Simulation summary

The (110) surface of tetragonal chromium mononitride (I4/m) (15.9 Å thick film) was studied in LDA, where its electronic density of states near the Fermi level (within about 0.2 eV) equals 0.896 states/eV per atom.
Within HSE06, the (10$\bar{1}$0) surface of hexagonal Y$_2$Co$_3$Ge (P6$_3$/mmc) (4.5 Å thick film) is found to have a magnetization M of 0.78 Bohr magnetons per atom.
A neutral vacant In site in trigonal SrPdIn (P31m) (supercell of 27 atoms) was studied in PBEsol, where its electronic density of states near the Fermi level (within about 0.4 eV) equals 0.538 states/eV per atom.
A neutral native P interstitial in rhombohedral In$_7$GaP$_4$As$_4$ (R3m) (supercell of 48 atoms) was studied in r2SCAN, where its largest displacement of a host atom equals 0.781 angstrom.
In experiments on Sm2S3 (Pnma), the density is 5.87 g/cm³ (type A). Within PBEsol, orthorhombic samarium(III) sulfide (Pnma) is found to have a cell parameter a of 7.301 angstrom, a b lattice parameter of 3.971 angstrom, a c of 15.00 angstrom, a D$_{calc}$ of 6.061 g/cm³, a mean nearest-neighbour distance of 2.765 angstrom and a shortest nearest-neighbor distance of 2.757 angstrom.
In experiments on HoTiGe (P4/nmm), the ordered moment is 10 μB (for Ho, 2 K, neutron powder diffraction). Within HSE12, HoTiGe (P4/nmm) is found to have an electronic density of states near the Fermi level (within about 0.2 eV) of 0.277 states/eV per atom, a spin polarisation near the Fermi level of 37.57 % and a maximum site-projected spin moment of 4.081 Bohr magnetons.
monoclinic Rb$_4$PtAsP (C2/m) was studied in r2SCAN, where its ΔH$_f$ equals -0.48 eV per atom.
Within rVV10, a freestanding sheet of monoclinic Ti$_2$Mo$_3$S$_{10}$ (Cm) (2-layer slab) is found to have a cleavage energy E$_{cl}$ of 0.51 J/m^2.
Within BEEF-vdW, an O-on-N substitution (next to 1 Ti and 5 Zr) in tetragonal ordered Zr$_{0.75}$Ti$_{0.25}$N (I4/mmm) (1 in every 16 substituted) is found to have an electronic density of states near the Fermi level (within about 0.4 eV) of 0.426 states/eV per atom.
A neutral vacant Zn site (site 5 of 5) in tetragonal Y$_2$NiZn$_7$ (P$\bar{4}$m2) (30-atom cell, μ$_i$ = μ$_i$(pure element)) was studied in LDA (remark: doubtful: it includes the strain energy of another functional's geometry), where its defect formation enthalpy ΔH$_f$ equals 1.64 eV.
Within PBEsol, an Ir-on-Rh substitution (next to 1 Au and 6 La) in rhombohedral La$_6$Rh$_2$CoAu (R3) (1 in every 8 substituted) is found to have an electronic density of states near the Fermi level (within about 0.4 eV) of 0.839 states/eV per atom.
A neutral Ga-on-B antisite defect (site 1 of 2) in orthorhombic GaBAs$_2$ (Fmm2) (32-atom cell, μ$_i$ = μ$_i$(pure element)) was studied in PET-OMAD-S (machine-learned potential), where its defect formation enthalpy ΔH$_f$ equals -0.44 eV.